First-principles data

| formula | symmetry | system | measured | functional | result |
|---|---|---|---|---|---|
| ScAgSeTe | R-3m | at 1.5 GPa | - | HSE06 | theoretical smallest direct gap 2.123 eV |
| TiAl3-type InPd3 | I4/mmm, #139 | uniaxially strained by +2.25% along [110] | - | LAK | theoretical band gap 0.00 eV |
| CoCu2Ba2O2S2 | I4/mmm, #139 | P = 12 GPa | CoCu2Ba2O2S2 (I4/mmm) at ambient pressure: ordered moment 4.5 μB (for Co, 5 K, powder neutron diffraction) | EV93 | density of states within about 0.2 eV of the Fermi level 0.285 states/eV per atom; spin polarisation near the Fermi level -60.16 %; largest spin moment on one atom 1.537 μB |
| PdMn2Nb3 | P4/mmm, #123 | - | - | r2SCAN-L | formation energy -0.13 eV/atom |